{"formula": "InF3", "sg": "R-3c", "observed": "band gap = 8.2 eV", "xc": "HSE06", "computed minimum direct energy gap [eV]": 6.51}
{"formula": "Cs2Sn2O3", "sg": "R-3m", "case": "temperature: 300, carriers: holes, doping: 19", "xc": "r2SCAN's bands with HSE06's correction to the gap (with spin-orbit coupling)", "computed Eg (with SOC) [eV]": 1.61}
{"formula": "Ca3Ge3Te2S4", "sg": "P-3m1", "xc": "r2SCAN", "magnetic moment [μ_B/atom]": 0.0}
{"formula": "Si7PH7", "sg": "Pm", "xc": "r2SCAN+rVV10", "cell volume per atom [Å3/atom]": 16}
{"formula": "LiTaOF4", "sg": "C2", "xc": "GW (G0W0 from r2SCAN)", "computed band-gap energy [eV]": 7.8}
{"formula": "AcOsSi3", "sg": "I4mm", "xc": "r2SCAN", "ΔEf [eV atom⁻¹]": -0.6}
{"formula": "IrSbS", "sg": "Pca21", "case": "non-spin-polarized", "observed": "IrSbS (Pca21): volume = 18.23 Å³/atom (diffraction)", "xc": "r2SCAN", "cell volume per atom [Å3/atom]": 19}
{"formula": "TlBO3", "sg": "R-3c", "case": "start: HSE06", "xc": "G0W0 from HSE06 (with r2SCAN's spin-orbit coupling added)", "minimum direct G0W0 band gap with spin-orbit coupling (HSE06 starting point) [eV]": 3.55, "minimum direct gap minus fundamental gap (G0W0 on HSE06, with spin-orbit coupling) [eV]": 0.55}